Crystal  Symmetry  Case  experiment  Method  Remark  Result
tetragonal AgCuCdSiSe4  I-4  -  -  DFT-PBEsol  -  second-order elastic constant C33 75.73 GPa; second-order elastic constant C44 26.83 GPa; Poisson's ratio (Voigt–Reuss–Hill average) 0.360; aggregate compressional wave velocity VP 4.031 km s⁻¹; shear sound speed (polycrystalline) 1.888 km s⁻¹; Debye temperature derived from elastic moduli 221.1 K
monoclinic AgCu2S2O10  C2/m  -  -  PET-OMat-S (machine-learned potential)  -  average volume per atom 13.6 Å³/atom
CrPt4Au3  I4/mmm  -  -  PET-OMat-S (machine-learned potential)  -  formation enthalpy -0.04 eV/atom
monoclinic Co2NiCu2  C2/m  +1% strain applied along the [010] axis  -  EAM (force field)  -  E_strain 0.613 meV atom⁻¹; uniaxial stress (tension positive) 1.686 GPa
tetragonal Ni6AlTe2  I4mm  -  -  revTPSS  -  computed energy gap 0.00 eV
B2NP  -  sheet, on the lattice of B2NAs  -  DFT-HSE06  -  computed minimum direct band gap 2.713 eV
monoclinic Cu2SiS3  -  +5.4% shear, axes [100] and [010]  unstrained Cu2SiS3 (Cc): band gap = 2.56 eV (powder)  DD-RSH-CAM  -  computed energy gap 2.99 eV
orthorhombic HfBr2I2  Cmmm  -  -  HSE06+D3(BJ)  -  computed energy gap 2.00 eV
Rb2CdPbTe4  P4/nbm  -  -  PET-OMat-S (machine-learned potential)  -  formation enthalpy -0.57 eV/atom
rhombohedral LaLuAsBi  R3m  -  -  MACE-MPA-0 (machine-learned potential)  without LO-TO splitting  maximum zone-center phonon frequency (no LO-TO splitting) 151 cm-1
CaCoGe  P4/nmm  -  -  SevenNet-l3i5 (machine-learned potential)  doubtful: it relaxed to a cell whose proportions differ from the given one's by over 8%  second-order elastic constant C44 14.27 GPa; Poisson's ratio (Voigt–Reuss–Hill average) 0.219; aggregate compressional wave velocity VP 3.436 km s⁻¹; shear sound speed (polycrystalline) 2.062 km s⁻¹; Debye temperature derived from elastic moduli 245.5 K
orthorhombic Ge2PbC2  Ima2  -  -  DFT-PBEsol  -  formation enthalpy 0.71 eV/atom